First-principles data

[DFT-PBEsol] CoHf4P [P4/mcc], uniaxial strain ∥ [001]: -2.25%: volume per atom = 17.1 Å^3/atom
[DFT-r2SCAN] SnY4La4Ge3C2 [Amm2]: DOS within ~0.4 eV of EF = 0.224 states/eV per atom
[DFT-r2SCAN] ZnCo2Gd3 [P4/mmm]: shear sound speed (polycrystalline) = 2.077 km s⁻¹, Debye temperature ΘD from the average sound velocity = 249.9 K
[GLLB-SC] GaTlSSe [P3m1], uniaxial strain ∥ [1-100]: +1.5%: calculated band gap Eg = 0.68 eV
[revTPSS] NaF5 [I41/amd]: volume per atom = 13.4 Å^3/atom
[DFT-HSE06] AuPd3Ti4 [Pm], in the unit cell of Zr4Pd3Au: calculated band gap Eg = 0.00 eV
[DFT (LDA)] ZnMgSe2 [P-6m2]: bulk elastic modulus = 63 GPa
[DFT-HSE06] Ni6Pd2CoFe3 [P4mm], (110) in-plane biaxial strain of +1%: DOS within ~0.4 eV of EF = 0.278 states/eV per atom, spin polarisation of the electronic states near the Fermi level = -24.53 %, largest local magnetic moment (spin contribution) = 3.572 Bohr magnetons
[HSE06+D3] YSCl [Pmmn]: calculated band gap Eg = 3.96 eV
[DFT-HSE06] RhCsRb2F6 [Fm-3m]: calculated Eg^dir = 4.814 eV
[AM05] La2S2HF [Pmma] (remark: doubtful: it includes the strain energy of another functional's geometry): ΔE relative to the P-6m2 configuration = 4.981 meV per atom
[optB88-vdW+SOC] Ni2CoGe [P4/mmm], in the unit cell of CoNi2Sn: magnetization M = 0.28 μ_B/atom
[PET-MAD-S 1.6 (machine-learned potential)] wurtzite magnesium telluride [P63mc]: bulk elastic modulus = 35 GPa
[rVV10] P2Se3S [Cm]: formation energy per atom = 0.02 eV/atom
[DFT-r2SCAN] PdIr4Nb5 [P4/mmm], uniaxial strain ∥ [001]: +2%: DOS within ~0.2 eV of EF = 0.807 states/eV per atom, strain energy = 6.033 meV per atom, uniaxial stress (tension positive) = 6.365 GPa
[DFT-r2SCAN] ZnNiY2 [P21/m], uniaxial strain ∥ [001]: -1.6%: volume per atom = 21.5 Å^3/atom
[MACE-MPA-0 (machine-learned potential)] ZnMgGeSiAs4 [I-4]: volume per atom = 23.9 Å^3/atom
[DFT-PBEsol] Ga2CaSr2P4 [P1], uniaxial strain ∥ [100]: +0.5%: hole eff. mass (directional harmonic avg.) = 0.302 mₑ, strain energy = 0.088 meV per atom, uniaxial stress (tension positive) = 0.301 GPa
[B3LYP] Pb3BeS4 [I-42m], in the unit cell of BeHg3S4: calculated band gap Eg = 0.23 eV
[DFT-PBEsol] MoZr2Si2 [P4/mbm], [110]–[001] shear strain: +5.4%: reflectance R at λ = 589 nm = 55.22 %, refractive index n (λ = 589 nm) = 3.758, imaginary refractive index (589 nm) = 3.306, refractive index n (λ = 193 nm) = 2.297, imaginary refractive index (193 nm) = 2.513
[MACE-MPA-0 (machine-learned potential)] Au4V [C2/m], (100) in-plane biaxial strain of +3%: volume per atom = 17.6 Å^3/atom
[MACE-MPA-0 (machine-learned potential)] Ni3Co2Si10 [Immm], (001) in-plane biaxial strain of +2.4%: volume per atom = 13.5 Å^3/atom
[DFT-HSE06] chalcopyrite magnesium germanium diphosphide, (001) in-plane biaxial strain of +2%: calculated band gap Eg = 1.93 eV [experiment: unstrained MgGeP2 (sphalerite, F-43m): band gap = 2.0 eV]
[DFT-PBEsol] Ca2NiO3F [P4/nmm]: bulk elastic modulus = 130 GPa
[PET-OMAD-S (machine-learned potential)] TiAl6 [C2/m]: G_VRH = 32.52 GPa, modulus of elasticity (Hill average) = 86.78 GPa, Hill-averaged Poisson ratio = 0.334, polycrystalline longitudinal sound velocity = 6.510 km s⁻¹, shear sound speed (polycrystalline) = 3.248 km s⁻¹, Debye temperature ΘD from the average sound velocity = 429.3 K
[DFT-PBEsol] tetragonal chromium monoboride [I41/amd], pressurized to 5 GPa: volume per atom = 8.0 Å^3/atom [experiment: CrB (Cmcm) at ambient pressure: volume = 8.50 Å³/atom (diffraction)]
[r²SCAN+D3(BJ)] PtWS2Se2 [Cm]: DOS within ~0.2 eV of EF = 0.483 states/eV per atom
[rev-vdW-DF2] ZrTeS4 [P2/m]: bulk elastic modulus = 34 GPa
[DFT-HSE06] ZnHgMg2S4 [Cm], (010) in-plane biaxial strain of -3%: calculated band gap Eg = 2.52 eV
[DFT-PBEsol] Cd4S3Te [Cmmm] (remark: without LO-TO splitting): top zone-centre optical mode = 233 cm⁻¹
[HISS] Ni2PtPd5Co4 [P1], ordered P1 structure with 25% unlike-atom pairs: calculated band gap Eg = 0.00 eV
[DFT (LDA)] K2SI3Br3 [Fmm2], +1.6% biaxial strain in the (001) plane: volume per atom = 30.7 Å^3/atom